{"compound": "TaNiSi", "space_group": "R-3m", "system": "Al_Si, 1/8 substitution", "method": "HSE06", "density of states within about 0.4 eV of the Fermi energy [states/eV per atom]": 0.385}
{"compound": "TiZn3", "space_group": "P6_3/mmc", "method": "LDA", "density of states within about 0.2 eV of the Fermi energy [states/eV per atom]": 0.515}
{"compound": "anti-CdI2-type Ti2O", "space_group": "P-3m1", "system": "P substituting for O, 1 in 9", "method": "BLYP", "remark": "doubtful: it includes the strain energy of another functional's geometry", "substitution energy [eV]": 4.95}
{"compound": "praseodymium oxytelluride", "space_group": "I4/mmm", "system": "(101)-oriented surface, thickness t = 3.8 Å", "method": "PBEsol+SOC", "surface energy γ [J/m^2]": 0.77}
{"compound": "CaPdP", "space_group": "Pmc2_1", "method": "PBEsol", "Voigt–Reuss–Hill shear modulus [GPa]": 44.77, "Hill Young's modulus E_H [GPa]": 115.3, "ν (Hill average)": 0.288, "aggregate compressional wave velocity V_P [km s⁻¹]": 5.438, "isotropic aggregate V_S [km s⁻¹]": 2.968, "elastic Debye temperature θ_D [K]": 367.2}
{"compound": "scheelite-type calcium molybdenum oxide", "space_group": "I4_1/a", "experimental value": "band gap = 4.76 eV (single crystal, optical absorption edge)", "method": "DSH", "theoretical band gap E_g [eV]": 6.17}
{"compound": "SrMgZn2Ge2", "space_group": "P-3m1", "system": "V_Ge (q = 0), pure-element reservoirs, 24-atom supercell", "method": "MACE-MPA-0 (machine-learned potential)", "energy of formation [eV]": 1.32}
{"compound": "VFe2Pt2", "system": "(001)-oriented slab, thickness ≈ 8 Å, indexed as {110} in the underlying tetragonal cell, Ir substituted for the outermost Pt", "method": "vdW-DF-C09", "remark": "doubtful", "work function [eV]": 4.30}
{"compound": "RbKMgH4", "space_group": "I4mm", "method": "TASK", "theoretical widest band gap in the vicinity of the Fermi level [eV]": 5.921, "theoretical energy separation between the highest filled and lowest empty states [eV]": 5.921}
{"compound": "FeNb2S6", "space_group": "C2/m", "method": "PBEsol+DMFT", "largest paramagnetic-state d-shell local moment at long times [μ_B]": 2.129, "largest instantaneous d-shell moment m_inst [μ_B]": 2.421}
{"compound": "Sc4As2SeS", "space_group": "P2/m", "system": "Br_S, 1/4 substitution", "method": "r2SCAN-L", "remark": "doubtful: it includes the strain energy of another functional's geometry", "substitution energy [eV]": 1.76}
{"compound": "Zr5Ir3", "space_group": "P63/mcm", "system": "Au substituting for Ir, 8.33% Au", "method": "r²SCAN", "unit-cell edge length a [angstrom]": 8.078, "unit cell dimension c [angstrom]": 5.499, "avg. dopant–NN distance (11 neighbors) [angstrom]": 2.983, "relative change in volume per atom [%]": 0.669}